Computed values

SnSe (tin monoselenide), 2D form | HSE06 | electron affinity (EA) 3.2 eV
BaSi₂ (barium disilicide) (space group P6/mmm, No. 191), at 0.5 gigapascals | RPBE (remark: without LO-TO splitting) | highest Γ-point phonon frequency 381 cm-1 [measured: BaSi2 (orthorhombic, Pnma): highest zone-centre phonon = 486 cm⁻¹ (film, Raman microscopy)]
GaAl2InO6 (space group Cm), +1% biaxial strain in the (001) plane | HSE06@PBE | calculated Eg (direct) 3.778 eV
Zr₂N₂O (space group I4/mmm, No. 139), at 1.5 gigapascals | LDA | calculated Eg (direct) 1.891 eV
AgPd2Sn (space group F-43m) | PBEsol | DOS near EF (about ±0.2 eV) 0.415 states/eV per atom | average band velocity magnitude at EF 8.826 10⁵ m/s
Fe (iron) (space group I4/mmm, No. 139), +2.4% [001] uniaxial strain, lateral dimensions fixed | PBE | DOS near EF (about ±0.4 eV) 1.228 states/eV per atom | maximum zone-centre phonon frequency ω_max of the modelled cell 266.4 cm-1 | maximum atom-resolved spin moment 1.677 μ_B | uniaxial stress (+ tensile, − compressive) 5.907 GPa [measured: unstrained Fe (fcc, Fm-3m): ordered moment = 0.7 μB (for Fe, metastable fcc phase)]
α′-Ag₃In, (111) plane strained biaxially by +1.6% | r²SCAN+D4 | V/N 18 Å³/atom [measured: unstrained Ag3In (Pm-3m): volume = 17.79 Å³/atom (diffraction)]
FePd (space group P63/mmc) | PBEsol (remark: without LO-TO splitting) | highest Γ-point phonon frequency 245 cm-1